## ZrNb3C4 in R-3m, rhombohedral, (0001) in-plane biaxial strain of +3%
PBEsol results
computed E_gap: 0.00 eV

## ordered Sn0.375Ge0.625 in P3m1, trigonal, at 1 GPa
PBE results
remark: without LO-TO splitting
highest Γ-point phonon frequency: 265 cm^-1

## TaInPBr, isolated sheet
PBE results
⟨dNN⟩: 2.574 Å
separation of the outermost nuclei along the surface normal: 6.037 Å
a-axis length: 3.376 Å
mean distance between the bromine site and the 3 closest atoms: 2.699 Å

## hafnium disulfide (HfS2), isolated sheet
HSE06@PBE results
ionization energy: 6.98 eV

## δ2-molybdenum mononitride, applied [1-100]–[11-20] shear of +2.25%
LDA results
density of electronic states g(E) within roughly 0.2 eV on either side of the Fermi level: 0.468 states/eV per atom
Fermi-surface average of vF: 7.048 10⁵ m/s

## HgTe in F-43m
LDA results
remark: without LO-TO splitting
highest Γ-point phonon frequency: 116 cm^-1
lab value: HgTe (zinc blende, F-43m): highest zone-centre phonon = 116 cm⁻¹ (film, 1.5 K, resonant Raman scattering)

## ordered ZnSe0.5Te0.5 in P3m1, trigonal
PBE results
hole eff. mass (directional harmonic avg.): 0.228 m₀

## RuSi in Fm-3m
LDA results
remark: doubtful
density of electronic states g(E) within roughly 0.2 eV on either side of the Fermi level: 0.256 states/eV per atom
Fermi-surface average of vF: 2.925 10⁵ m/s